Formula	Space group	Theory	Computed band gap by HISS [eV]	Computed excess of the least direct gap over the band gap by HISS [eV]	measured
monoclinic Cs2CdI4	P2_1/m, no. 11	HISS	4.16	0.00	-
defect chalcopyrite CdAl2S4	I-4	HISS	4.59	0.05	band gap 3.82 eV (single crystal, 295 K, transmittance and reflectance)
LaMg2H7	P41212	HISS	3.92	0.34	-
Re3SiAs6	Fmm2, no. 42	HISS	1.65	0.13	-
KLaGeS4	P2_1, no. 4	HISS	3.86	0.12	band gap 3.34 eV